First-principles data

| crystal | space group | system | measured | functional | remark | computed electronic band gap [eV] |
|---|---|---|---|---|---|---|
| β-Ag2Te | P21/c | (001) surface, 7.7 Å film | bulk Ag2Te (P21/c): band gap = 0.05 eV | RPBE | - | 0.64 |
| Cs2Se3 | Cmc21 | (100) surface, 8.1 Å film | - | PBE | - | 1.11 |
| HgGeSe2 | No. 31 | (100) surface plane, 7.8 Å thick layer | - | PW91 | doubtful | 0.43 |
| AgAsO2 | No. 5 | - | - | PBEsol | - | 2.27 |
| WMoSe3Te | - | sheet | - | HSE06 | - | 1.75 |
| ordered GaTe0.5Se0.5 | No. 156 | two-dimensional structure, 3L | GaTe0.5Se0.5 (alloy, monoclinic, C2/m): band gap = 1.8 eV (nanostructure, photoluminescence) | r2SCAN+rVV10 | - | 0.92 |
| ordered WS1.5Se0.5 | No. 12 | - | - | PBEsol+D3(BJ) | - | 0.61 |
| copper indium diselenide | No. 160 | - | CuInSe2 (I-42d): band gap = 1.04 eV (298 K) | PBEsol | - | 0.00 |
| silicon | - | (001) surface plane, 15.0-Å-thick slab passivated with hydrogen | bulk Si (Fd-3m): band gap = 1.11 eV (300 K) | LAK | - | 1.59 |
| La6YLuO12 | R-3 | - | - | PBEsol0 | - | 5.99 |
| Co2Pt3CuAl6 | Pmm2 | - | - | PBE | - | 0.00 |
| barium carbonate | No. 160 | (11-20) surface plane, 5.4 Å thick layer | - | HSE06@PBE | - | 5.62 |